Computed values

| crystal | symmetry | case | functional | remark | result | observed |
|---|---|---|---|---|---|---|
| MnAl2 | P4/mmm | spins parallel | AM05+SOC | doubtful | largest spin moment on one atom 1.159 μB | - |
| PdNiPtSi2 | Pmc21 | +1.2% biaxial strain in the (100) plane | PBEsol | - | volume 13 Å³/atom | - |
| SbGaS2Se | Cm | - | PET-OMat-S (machine-learned potential) | - | volume 30 Å³/atom | - |
| RuIn3 | P42/mnm | -0.5% uniaxial strain along [100] | PBEsol | - | computed smallest direct gap 0.595 eV | - |
| Co4Au | I4/m | spins ferromagnetic | HSE06 | - | density of states within about 0.4 eV of the Fermi level 0.457 states/eV per atom; spin polarisation near the Fermi level -56.27 %; largest spin moment on one atom 2.085 μB | - |
| Sn4Ge10SiC | P1 | -0.75% biaxial strain in the (001) plane | PET-OMAD-S (machine-learned potential) | - | energy relative to the unstrained cell 0.963 meV/atom; mean in-plane stress, positive in tension -0.860 GPa | - |
| Pb2AlTaO6 | P4/mmm | - | GW (G0W0 from HSE06) | - | onset of strong absorption (10 per μm) 4.949 eV; reflectance at 589 nm 16.34 %; refractive index at 589 nm 2.357; extinction coefficient at 589 nm 0.000; refractive index at 193 nm 3.316; extinction coefficient at 193 nm 1.598 | - |
| CaAgBi | P63mc | at 2 GPa | r2SCAN | - | lattice constant a 4.801 Å; lattice constant c 7.699 Å; density 7.713 g/cm³; mean distance to the nearest neighbour 2.956 Å; shortest distance from Bi to its first shell of neighbours 2.878 Å; longest distance from Bi to its first shell of neighbours 3.531 Å | CaAgBi (P63mc) at ambient pressure: a = 4.802, c = 7.826 Å (powder XRD) |
| carbon dioxide | Pbcn | at 3 GPa | r²SCAN+D3(BJ) | without LO-TO splitting | top optical phonon 2418 cm-1 | CO2 (alpha-CO2 (cubic), Pa-3): highest zone-centre phonon = 2344 cm⁻¹ (film, 65 K, infrared transmission spectroscopy) |
| IrNi5 | P-62m | at 8 GPa | PBEsol | - | volume 11 Å³/atom | - |
| Tl3WO3F3 | R3 | at 2 GPa | r2SCAN | - | hole mass (harmonic mean over directions) 2.155 m_e | - |
| Pb3Zn2Te5 | Cm | - | PBEsol | - | volume 32 Å³/atom | - |